Simulation summary

Within HSE06, as a correction to r2SCAN, the (100) surface of ScAlO3 perovskite [Pnma] is found to have an IP_HSE06 of 7.79 eV and an EA (HSE06) of 1.22 eV.

A (1 0 0) slab of orthorhombic K2AuBi [Cmcm] was studied in HSE06, as a correction to r2SCAN+rVV10, where its IP_HSE06 equals 2.14 eV and its EA (HSE06) equals 0.69 eV.

Within HSE06, as a correction to r2SCAN+rVV10, a (1 0 0) slab of monoclinic BaPbI4 [C2/m] is found to have an IP_HSE06 of 6.79 eV and an electron affinity χ of the lowest-energy surface calculated with HSE06 of 3.51 eV.

Within HSE06, as a correction to r2SCAN+rVV10, the (11-20) surface of SrZn2P2 [P-3m1] is found to have an IP_HSE06 of 4.06 eV and an EA (HSE06) of 2.61 eV. Measurements on SrZn2P2 (P-3m1) find an ionisation energy of 5 eV (powder, photoelectron yield spectroscopy).

A (1 0 -2) slab of monoclinic Zn2TeCl3 [P21/c] (against: TiO2) was studied in HSE06, as a correction to r2SCAN+rVV10, where its IP_HSE06 equals 7.51 eV and its EA (HSE06) equals 4.06 eV.

A (1 1 0) slab of cubic Ga4Sb3As [P-43m] was studied in HSE06, as a correction to r2SCAN+rVV10, where its IP_HSE06 equals 4.82 eV and its electron affinity χ of the lowest-energy surface calculated with HSE06 equals 4.30 eV.

A (11-20) slab of rhombohedral Sr4MoO6 [R-3c] was studied in HSE06, as a correction to r2SCAN+rVV10, where its IP_HSE06 equals 2.25 eV and its electron affinity χ of the lowest-energy surface calculated with HSE06 equals 0.48 eV.

Within HSE06, as a correction to r2SCAN+rVV10, a (1 1 0) slab of tetragonal Sr2CaTi3O9 [P4/mmm] (atoms: as cut, against: water) is found to have an IP_HSE06 of 8.92 eV and an EA (HSE06) of 5.55 eV.

Within HSE06, as a correction to r2SCAN+rVV10, a (11-20) slab of rhombohedral MgHgTe2 [R3m] is found to have an IP_HSE06 of 5.55 eV and an electron affinity χ of the lowest-energy surface calculated with HSE06 of 4.40 eV.

A (0001) slab of rhombohedral La4Ti3O12 [R-3] (atoms: as cut, against: SiC) was studied in HSE06, as a correction to r2SCAN, where its IP_HSE06 equals 4.61 eV and its EA (HSE06) equals -0.03 eV.

Within HSE06, as a correction to r2SCAN+rVV10, the (100) surface of CdMnI4 [C2/m] is found to have an IP_HSE06 of 6.57 eV and an EA (HSE06) of 3.90 eV.

A (1 1 0) slab of orthorhombic K2ZnO2 [Ibam] was studied in HSE06, as a correction to r2SCAN+rVV10, where its IP_HSE06 equals 2.72 eV and its EA (HSE06) equals -1.10 eV.

Within HSE06, as a correction to r2SCAN+rVV10, a (11-20) slab of hexagonal CdS [P63mc] is found to have an IP_HSE06 of 6.69 eV and an electron affinity χ of the lowest-energy surface calculated with HSE06 of 4.53 eV. When CdS (phase not stated) is measured, the ionisation energy is 7.26 eV (photothreshold). When CdS (wurtzite, P63mc) is measured, the electron affinity is 4.73 eV.

Within HSE06, as a correction to r2SCAN+rVV10, the (31-2) surface of Mg4ZnO5 [C2/m] is found to have an IP_HSE06 of 5.88 eV and an electron affinity χ of the lowest-energy surface calculated with HSE06 of 0.16 eV.

The (100) surface of BaAl2Te4 [P4/nbm] was studied in HSE06, as a correction to r2SCAN+rVV10, where its IP_HSE06 equals 5.75 eV and its electron affinity χ of the lowest-energy surface calculated with HSE06 equals 3.63 eV.

Within HSE06, as a correction to r2SCAN+rVV10, a (1 1 -1) slab of monoclinic RuSb3O7 [C2] (remark: from the mean of two faces 1.0 eV apart; a learned potential puts a cut that couldn't be used 0.05 J/m² lower; the crystal distorts in a learned potential) is found to have an IP_HSE06 of 5.37 eV and an electron affinity χ of the lowest-energy surface calculated with HSE06 of 4.73 eV.

Within HSE06, as a correction to r2SCAN+rVV10, a (0001) slab of rosiaite-type MnSb2O6 is found to have an IP_HSE06 of 7.19 eV and an electron affinity χ of the lowest-energy surface calculated with HSE06 of 4.36 eV.

Within HSE06, as a correction to r2SCAN+rVV10, the (001) surface of Ba3Sn2O7 [I4/mmm] is found to have an IP_HSE06 of 4.76 eV and an EA (HSE06) of 1.13 eV.

Within HSE06, as a correction to r2SCAN+rVV10, a (1 0 0) slab of orthorhombic BaSrZnP2 [Cmc21] (atoms: as cut) is found to have an IP_HSE06 of 3.87 eV and an EA (HSE06) of 2.58 eV.

A (0 1 0) slab of orthorhombic NaScSnO4 [Pmc21] was studied in HSE06, as a correction to r2SCAN+rVV10, where its IP_HSE06 equals 7.89 eV and its EA (HSE06) equals 3.34 eV.

Within HSE06, as a correction to r2SCAN+rVV10, a (1 1 0) slab of zincblende AlP is found to have an IP_HSE06 of 6.20 eV and an EA (HSE06) of 3.92 eV.

Within HSE06, as a correction to r2SCAN+rVV10, a (0 1 0) slab of orthorhombic K2ZnTe2 [Ibam] is found to have an IP_HSE06 of 4.32 eV and an electron affinity χ of the lowest-energy surface calculated with HSE06 of 1.45 eV.

A (1 1 1) slab of cubic Mg2Ge was studied in HSE06, as a correction to r2SCAN+rVV10, where its IP_HSE06 equals 3.31 eV and its EA (HSE06) equals 2.80 eV.

Within HSE06, as a correction to r2SCAN+rVV10, a (0001) slab of rhombohedral Bi2Te2S [R-3m] is found to have an IP_HSE06 of 4.87 eV and an EA (HSE06) of 4.43 eV.